Computed values

Crystal & Space group & Case & Method & Atomic volume [Å^3/atom] & measured \\
\hline
Rb$_4$OCl$_2$ & I4/mmm, #139 & - & SevenNet-l3i5 (machine-learned potential) & 35.6 & - \\
W$_2$Ag & Fmmm, #69 & - & PBEsol & 16.0 & - \\
Mg$_2$Zn$_2$Se$_3$Te & Pm, #6 & - & LDA & 25.3 & - \\
Ca$_2$AgIn & P4/mmm, #123 & - & LDA & 24.5 & - \\
CuAu-ordered AgInS$_2$ & - & - & CAM-B3LYP & 24.9 & AgInS2 (R-3m): volume = 19.76 Å³/atom (diffraction) \\
Li3Sb & Fm-3m & - & HSE06 & 17.3 & volume = 17.64 Å³/atom (diffraction) \\
ScPdCuGe$_2$ & I-4m2, #119 & biaxially strained by -2.4% in the (001) plane & HSE06 & 16.1 & - \\
AlB$_3$P$_2$As$_2$ & P3m1, #156 & biaxially strained by +1% in the (0001) plane & PBEsol & 14.6 & - \\
Nb$_6$Cr & C2/m, #12 & uniaxial strain ∥ [100]: +1% & GFN1-xTB (tight binding) & 17.5 & - \\
CsNa$_2$Bi & R-3m, #166 & - & HSE06 & 41.3 & - \\
CoNi$_3$Cu$_2$Sn$_2$ & Fmmm, #69 & pressure: 1.5 GPa & SevenNet-0 (machine-learned potential) & 13.2 & - \\
Sc$_2$HfInC & P4/mmm, #123 & uniaxial strain ∥ [110]: +1% & vdW-DF-cx & 18.3 & - \\
ordered CdSe$_{0.5}$Te$_{0.5}$ & Pmm2, #25 & - & PET-OMAD-S (machine-learned potential) & 31.1 & - \\
NbRh2Al3 & P4/mmm & -1% biaxial strain in the (001) plane & PET-OMat-S (machine-learned potential) & 14.5 & - \\
Cd5S4Se & Cm & +4.5% uniaxial strain along [010] & Stillinger-Weber (force field) & 26.0 & - \\
Ru$_3$Mo$_3$Al$_2$ & R32, #155 & - & HSE06 & 14.2 & - \\
Ba$_2$SnS$_4$ & Ama2, #40 & - & r2SCAN+D3(BJ) & 30.0 & Ba2SnS4 (Pna21): volume = 29.54 Å³/atom (diffraction) \\
MoTe$_2$ & P6$_3$mc, #186 & - & rVV10 & 26.8 & MoTe2 (P63/mmc): volume = 24.96 Å³/atom (diffraction) \\
InN & F-43m & -1.2% uniaxial strain along [111] & MS0 & 15.7 & unstrained InN (P63mc): volume = 15.39 Å³/atom (diffraction) \\
AlBN2 & R3m & at 1.5 GPa & r²SCAN & 8.2 & - \\
AgGaGeSe$_4$ & I-4, #82 & uniaxial strain ∥ [100]: +2.4% & PET-OMat-S (machine-learned potential) & 26.7 & - \\
LaPt$_2$AgSi$_2$ & P-3m1, #164 & - & PBEsol & 18.2 & - \\
AuAgIn$_3$Sn & Pmm2, #25 & pressure: 4.5 GPa & HISS & 22.7 & - \\
Sr4AlGa3O10 & Fmm2 & - & r²SCAN & 13.2 & - \\